| crystal | space group | case | functional | remark | result | expt. |
|---|---|---|---|---|---|---|
| AgTa3 | Cmmm | - | r2SCAN | - | formation enthalpy 0.1 eV atom⁻¹ | - |
| Fe3CrSc2 | P63/mmc | - | r2SCAN | - | ratio of absorption cross-section to particle volume for a small sphere suspended in water at wavelengths of 400 to 700 nm 14 μm²/μm³; ratio of absorption cross-section to particle volume for a small sphere suspended in water at wavelengths of 700 to 1350 nm 5.0 μm²/μm³ | - |
| Sn4GaMg | P21/c | Mössbauer hyperfine parameters of 119Sn | r2SCAN | - | average Mössbauer isomer shift (IS) referenced to CaSnO3 or SnO2 2.65 mm/s | - |
| Li3Ni2CoO6 | C2/m | - | r2SCAN+U shifted to the HSE06 gap | - | calculated absorption onset relative to the band gap 0.25 eV; energy at which direct absorption first reaches 10 per micrometre 2.41 eV; optical absorption coefficient for vertical transitions at a wavelength of 589 nm 0.00 per μm; ideal solar cell efficiency for a 0.5 μm thick absorber with direct absorption only 16.1 % | - |
| AgCu3Y2 | P4mm | - | r2SCAN | - | Vzz(Ag) 0.78 ×10²¹ V/m²; η of the EFG at Ag 0.00 | - |
| NbNa2S3 | P-1 | - | r2SCAN | - | distance between the nearest niobium and sulfur atoms 2.41 Å; distance between the nearest sodium and sulfur atoms 2.74 Å | - |
| CrSrLi3N3 | R-3 | - | r2SCAN shifted to the HSE06 gap | - | long-wavelength refractive index 2.58; electronic contribution to the dielectric constant 6.64; refractive index at 589 nm 3.70; Δn(λ → ∞) 0.294; 589 nm birefringence 2.367; energy at which direct absorption first reaches 1 per micrometre 1.83 eV | - |
| TaPbKSe4 | P21/m | - | r2SCAN+rVV10 | - | electron occupation of the 4p subshell per selenium atom 4.6; mean energy of the filled selenium 4p states measured from the valence band edge -1.73 eV | - |
| WBaTeO5F2 | P21/c | - | r2SCAN | - | formation enthalpy -2.5 eV atom⁻¹ | - |
| UAc2RbS6 | R3 | - | r2SCAN+rVV10 | - | distance between the nearest uranium and sulfur atoms 2.62 Å; distance between the nearest actinium and sulfur atoms 2.92 Å; distance between the nearest rubidium and sulfur atoms 3.14 Å | - |
| AlNaFr2H6 | Fm-3m | - | r2SCAN | - | convex hull distance ΔE_hull 9 meV atom⁻¹; density 4.97 g/cc; formation enthalpy with spin-orbit coupling -0.280 eV atom⁻¹ | - |
| CsRbN2H4 | Pm | - | r2SCAN+rVV10 | - | formation enthalpy -0.4 eV atom⁻¹ | - |
| Y5CaAs6 | C2/m | - | r2SCAN+rVV10 | - | Drude plasma frequency 2.85 eV; vF,rms 5.90 ×10⁵ m/s; ρ0 × λ 37.3 ×10⁻¹⁶ Ω m²; min. plasma freq. 2.82 eV; ħω_p (max) 2.86 eV; best-axis ρλ 37.1 ×10⁻¹⁶ Ω m² | - |
| Y4Ni2AlGe4 | C2/m | - | r2SCAN | metallic, and in good metals electrons carry most of the heat | Pugh's ductility index (B/G) 1.54; longitudinal acoustic velocity 5.43 km s⁻¹; speed of sound (transverse waves) 3.20 km s⁻¹; average sound speed v_avg 3.55 km s⁻¹; Debye temperature 394 K; lower limit of lattice thermal conductivity 0.92 W/(m K) | - |
| NiCoMo2 | Pmmm | - | r2SCAN | - | distance between the nearest molybdenum and cobalt atoms 2.62 Å; distance between the nearest molybdenum and nickel atoms 2.64 Å | - |
| Fe2Ni6Ir | C2/m | - | r2SCAN | - | Fe-site μ_spin magnitude (incl. SOC) 3.11 μB; Ni-site μ_spin magnitude (incl. SOC) 0.78 μB; Ir-site μ_spin magnitude (incl. SOC) 0.57 μB; total spin magnetic moment with spin-orbit coupling 10.87 μB per formula unit | - |
| Cu2Ca2O5 | Pna21 | - | r2SCAN | - | bandgap pressure coefficient αP 12.0 meV/GPa; calculated hydrostatic deformation potential of the gap (dE_g/dlnV) -0.78 eV; calculated rate of change of the minimum vertical gap with the natural logarithm of volume -0.69 eV; bulk modulus −V(∂P/∂V) 64.6 GPa | - |
| V4Mn3Ni | Pmmm | - | r2SCAN | - | real relative permittivity (n² − k²) at 633 nm 3.3; imaginary part of the dielectric constant at a wavelength of 633 nm 20 | - |
| Am4Cm6O19 | Cm | - | r2SCAN | - | Am-site μ_spin magnitude (incl. SOC) 4.43 μB; total spin magnetic moment with spin-orbit coupling 56.31 μB per formula unit | - |
| C14H14Cl4O | P-1 | - | r2SCAN+rVV10 | - | formation enthalpy -0.2 eV atom⁻¹ | - |
| PbCl2-type SnCl2 | - | - | r2SCAN+rVV10 | - | modulus of rigidity (G) 9.8 GPa; E 25.5 GPa; Poisson's ratio ν 0.30; density 4.01 g/cc; bulk modulus −V(∂P/∂V) 18.9 GPa; universal anisotropic index 2.3 | density 3.95 g/cm³ (orthorhombic, 298 K), bulk modulus 27.9 GPa (cotunnite, 300 K, high-pressure powder XRD) |
| Sn2Ag4La3 | C2/m | - | r2SCAN | - | electron occupation of the 5s subshell per tin atom 1.4; Sn 5s-band center vs. EF (occupied states) -7.31 eV; electron occupation of the 5p subshell per tin atom 3.2; Sn 5p-band center vs. EF (occupied states) -1.79 eV | - |
| C4H3N2O3PZn | P21/c | - | r2SCAN+rVV10 shifted to the HSE06 gap | - | energy at which direct absorption first reaches 1 per micrometre 4.21 eV; calculated absorption onset relative to the band gap 0.03 eV; energy at which direct absorption first reaches 10 per micrometre 4.83 eV; optical absorption coefficient for vertical transitions at a wavelength of 589 nm 0.00 per μm; ideal solar cell efficiency for a 0.5 μm thick absorber with direct absorption only 0.0 % | - |
| Ga2CaBr4 | C2/m | - | r2SCAN+rVV10 | - | electron occupation of the 4s subshell per gallium atom 1.8; mean energy of the filled gallium 4s states measured from the valence band edge -3.31 eV; electron occupation of the 4p subshell per gallium atom 1.0; electron occupation of the 4p subshell per bromine atom 5.5; mean energy of the filled bromine 4p states measured from the valence band edge -2.39 eV | - |
| AgGe2TeSe2 | Cmc21 | - | r2SCAN+rVV10 | - | wavelength of the reflectance dip 700 nm; reflectivity at the dip wavelength 21 % | - |
| In4ZnBa5 | P4/mmm | - | r2SCAN | - | Fermi-level density of states 0.77 per eV per atom | - |
| Y3SbSe2 | Immm | - | r2SCAN+rVV10 | - | reflectance at 450 nm 24 %; reflectance at 550 nm 19 %; reflectance at 633 nm 13 %; reflectance at 650 nm 13 % | - |
| BiO4I | Pca21 | - | r2SCAN+rVV10 | - | average QTAIM charge of Bi 2.03 e; average QTAIM charge of I 2.73 e; average QTAIM charge of O -1.19 e | - |
| Li2AlCO7P | P21/m | - | HSE06 | - | calculated band gap 7.7 eV | - |
| InCu5Pt6 | P2/m | - | r2SCAN | - | mean atoms-in-molecules (AIM) basin volume for Pt 17.5 Å³; mean atoms-in-molecules (AIM) basin volume for Cu 10.4 Å³; mean atoms-in-molecules (AIM) basin volume for In 12.7 Å³ | - |
| Ag2Sc7Te2 | Imm2 | - | r2SCAN | - | elastic stiffness constant C44 31.7 GPa; elastic stiffness constant C55 38.3 GPa; elastic stiffness constant C66 53.1 GPa | - |
| MgYLa3 | C2/m | - | r2SCAN | - | elastic stiffness constant C11 43.5 GPa; elastic stiffness constant C12 15.8 GPa; elastic stiffness constant C13 26.1 GPa; elastic stiffness constant C22 49.1 GPa; elastic stiffness constant C23 20.7 GPa; elastic stiffness constant C33 43.3 GPa | - |